HSEsol gives CdI2-type hafnium diselenide (under biaxial strain of +1.5% in the (0001) plane) a calculated band gap of 0.93 eV. Experimentally, unstrained HfSe2 (1T octahedral layered, P-3m1) has a band gap of 1.13 eV.
DFT (r2SCAN) gives NaInF4 in R-3m, #166 a calculated band gap of 5.29 eV.
vdW-DF2 predicts that shandite Ni3Pb2S2 (under biaxial strain of -2% in the (0001) plane) has a calculated band gap of 0.00 eV.
GW (G0W0 from PBE) predicts that B2SbAs in P-4m2, #115 has a calculated band gap of 1.26 eV.
WC gives Ru4CoPtNi2 in P4/mmm, #123 a calculated band gap of 0.00 eV.
RPBE predicts that TlBi in Pm-3m, #221 (at 1.5 GPa) has a calculated band gap of 0.00 eV.
revPBE predicts that Pt3Pd3GeSi2 in Amm2, #38 (ε_biax = +2.4% in the (001) plane, all other strains zero) has a calculated band gap of 0.00 eV.
GLLB-SC gives potassium hexabromoselenate in Fm-3m, #225 (under biaxial strain of -1% in the (001) plane) a calculated band gap of 2.79 eV.
PBE0@PBE gives cubic potassium niobate a calculated band gap of 4.09 eV.
HSE06@PBE gives AlB3N3P in Imm2, #44 (at 6 GPa) a calculated band gap of 1.61 eV.
HSE06@PBE gives 2H-zinc selenide a calculated band gap of 2.37 eV. Experiment gives it a band gap of 2.83 eV (wurtzite, 300 K, direct).
GW (G0W0 from PBE) gives rhombohedral lanthanum aluminate (at 9 GPa) a calculated band gap of 5.43 eV. Experimentally, LaAlO3 (perovskite, R-3c) at ambient pressure has a band gap of 5.6 eV.